Q: What does PET-OMat-S+D3(BJ) (machine-learned potential) give for Ru1 S2 (space group Pnnm)?
A: The volume is 15.0 A^3/atom.
Experiment gives Ru1 S2 (Pa-3) a volume of 14.72 Å³/atom (diffraction).

Q: What does DFT-PBE give for Ca1 Hf1 O6 Ru2 (space group R32)?
A: The volume is 11.2 A^3/atom.

Task: estimate the DFT-PBE result for LaNiSnH2 (space group P63/mmc) (-1.5% uniaxial strain along [0001]).
Answer: volume 14.8 A^3/atom

Task: estimate the MACE-MPA-0 (machine-learned potential) result for GeSi3 (space group Cm) (+1.5% uniaxial strain along [100]).
Answer: volume 21.2 A^3/atom